First-principles data

We ran GGA-PBE on Cu2Ru4Ta3Ti3 (space group P-3m1, No. 164) (+2.4% biaxial strain in the (0001) plane) (remark: doubtful: the average over energy may be far from the value at the Fermi level itself, and can even change the other way) and found that its density of states within about 0.4 eV of the Fermi level is 0.666 states/eV per atom.

We ran MACE-MPA-0 (machine-learned potential) on Hf6ZrTaN8 (space group Fmm2) (+3% biaxial strain in the (100) plane) and found that its energy relative to the unstrained cell is 32.85 meV/atom and its mean in-plane stress, positive in tension is 14.26 GPa.

When a two-dimensional structure of lead monoselenide (on the lattice of SnSe) is calculated with GGA-PBEsol, the ionization potential is 4.15 eV.

We ran GGA-PBE on Ga2Ca (space group P6_3/mmc, No. 194) (at 0.5 GPa) and found that its calculated band gap is 0.00 eV.

We ran GGA-PBE on divanadium pentoxide (space group I4/mmm, No. 139) and found that its volume is 15.6 Å³ per atom. Measurements on V2O5 (Pmmn) find a volume of 12.80 Å³/atom (292 K, diffraction).

When a two-dimensional structure of tungsten(IV) telluride is calculated with revPBE, the ionization potential is 4.60 eV.

We ran PET-MAD-S 1.6 (machine-learned potential) on ordered Na0.25Rb0.75H (space group Pmmm, No. 47) (Pmmm order) and found that its volume is 23.6 Å³ per atom.

We ran PBE+U on MnGaF5 (space group Cmcm) and found that its volume is 13.6 Å³ per atom.

We ran PBE+D3(BJ) on HfPbN2 (space group P3m1, No. 156) and found that its density is 8.856 g/cm³, its mean distance to the nearest neighbour is 2.119 Å, its lattice constant a is 3.494 Å, its lattice constant c is 7.336 Å and its mean distance from the Hf site to its 4 nearest neighbours is 2.064 Å.

We ran GGA-PBEsol on VMoNb2Se8 (space group Pm, No. 6) (remark: doubtful) and found that its mean distance from the Se site to its 3 nearest neighbours is 2.519 Å.

When PdAl2Sn2 (space group P-3m1) is calculated with DFT-LDA, the density is 6.454 g/cm³, the mean distance to the nearest neighbour is 2.694 Å, the lattice constant a is 4.191 Å, the lattice constant c is 6.730 Å and the mean distance from the Sn site to its 7 nearest neighbours is 3.023 Å.

When ordered Ge0.0625Si0.9375 (space group Amm2, No. 38) (+1% biaxial strain in the (010) plane) is calculated with optB88-vdW, the hole mass (harmonic mean over directions) is 0.224 m_e.

We ran r2SCAN meta-GGA on TaNb3N4 (space group Pm) (-1% uniaxial strain along [010]) and found that its calculated band gap is 0.00 eV.

We ran HSE06@PBE on cubic caesium lead chloride and found that its calculated smallest direct gap is 2.784 eV.

When MnNbCl6 (space group P-31m) (on the lattice of MnNbBr6) is calculated with rev-vdW-DF2, the net magnetic moment is 0.50 μB per atom.

We ran BLYP on diamond-cubic germanium and found that its calculated band gap is 0.00 eV.

We ran WC on dilithium cuprate (space group C2/c, No. 15) (-1.5% uniaxial strain along [100], other dimensions held) and found that its density of states within about 0.2 eV of the Fermi level is 0.586 states/eV per atom.

We ran DFT-LDA on InBa2SbSe5 (space group Cmc2_1, No. 36) (+1.5% biaxial strain in the (001) plane) and found that its volume is 29.0 Å³ per atom. Measurements on unstrained InBa2SbSe5 (Cmc21) find a volume of 29.56 Å³/atom (153 K, diffraction).

When Al7NiPt2Ru4 (space group P4mm, No. 99) (at 6 GPa) is calculated with SCAN, the density of states within about 0.4 eV of the Fermi level is 0.401 states/eV per atom.

When NbNF (space group Pmn2_1, No. 31) is calculated with r2SCAN meta-GGA (remark: doubtful), the lattice constant c is 4.799 Å.

We ran SevenNet-l3i5 (machine-learned potential) on ordered Mg0.5Zn0.5O (space group P-4m2, No. 115) (+2% biaxial strain in the (001) plane) and found that its energy relative to the unstrained cell is 2.751 meV/atom and its mean in-plane stress, positive in tension is 1.732 GPa.

We ran PW91 on ordered Sn0.5Ge0.5 (space group Pmma, No. 51) (+0.75% shear strain between [100] and [010]) (remark: doubtful) and found that its density of states within about 0.2 eV of the Fermi level is 0.119 states/eV per atom.

We ran PET-OMat-S (machine-learned potential) on Hf6TaB7 (space group C2/m) (remark: without LO-TO splitting) and found that its highest zone-center phonon frequency is 570 cm⁻¹.

We ran SCAN on yttrium orthotantalate (space group Cmmm, No. 65) (on the lattice of ScTaO4) and found that its calculated smallest direct gap is 3.365 eV. Experiment gives unstrained YTaO4 (C2/c) a band gap of 5.0 eV (transmittance).